Compound; Space group; Theory; Remark; Result; measured
3R-copper indium oxide; -; DFT (r2SCAN); -; "lattice constant a 3.313 Å; lattice constant c 17.38 Å; density 6.344 g/cm³; mean distance to the nearest neighbour 1.924 Å; shortest distance from In to its first shell of neighbours 2.187 Å; longest distance from In to its first shell of neighbours 2.187 Å"; a = 3.292, c = 17.388 Å (diffraction)
YAl3Hf2N4; Cm; r²SCAN+D3(BJ); -; "density 7.574 g/cm³; mean distance to the nearest neighbour 2.116 Å; lattice constant a 15.49 Å; lattice constant b 3.102 Å; lattice constant c 5.351 Å; β of the conventional cell 96.39 °"; -
CaZrPd2; P4/mmm; hybrid DFT (HSE06); doubtful: it includes the strain energy of another functional's geometry; formation energy -0.79 eV/atom; -
magnesium telluride (MgTe); R-3m; B1WC; -; calculated smallest direct gap 2.960 eV; MgTe (F-43m): band gap = 3.6 eV
Sr4BaS5; I4/mmm; DFT (PBEsol); -; "elastic constant C13 18.36 GPa; elastic constant C33 117.6 GPa; elastic constant C44 23.82 GPa; Poisson's ratio (Hill average) 0.242; longitudinal speed of sound in a polycrystal 4.922 km/s; transverse speed of sound in a polycrystal 2.871 km/s"; -
MgGa2PbN4; I-42m; DFT (r2SCAN); -; "density 6.773 g/cm³; mean distance to the nearest neighbour 2.008 Å; lattice constant a 4.678 Å; lattice constant c 9.567 Å; mean distance from the Pb site to its 4 nearest neighbours 2.173 Å"; -
Pd4Au; Fmmm; WC; -; calculated band gap 0.00 eV; -
Al4AsSe3; I4/mmm; hybrid DFT (HSE06); -; formation energy -0.47 eV/atom; -
In6N5As; P31m; DFT (PBEsol); -; lowest optical phonon at the zone centre (negative if imaginary) 69.89 cm⁻¹; -
Zr2B; R3m; vdW-DF3-opt2; -; volume 16.7 Å³/atom; -
Ta5Mo3; Im-3m; EAM (force field); -; "shear modulus (Hill average) 81.08 GPa; Young's modulus (Hill average) 215.6 GPa; elastic constant C11 293.7 GPa; elastic constant C12 168.7 GPa; elastic constant C44 96.52 GPa; Poisson's ratio (Hill average) 0.329"; -
MgIn2SeS2Te; P1; DFT (PBEsol); doubtful; static dielectric constant 10.2; -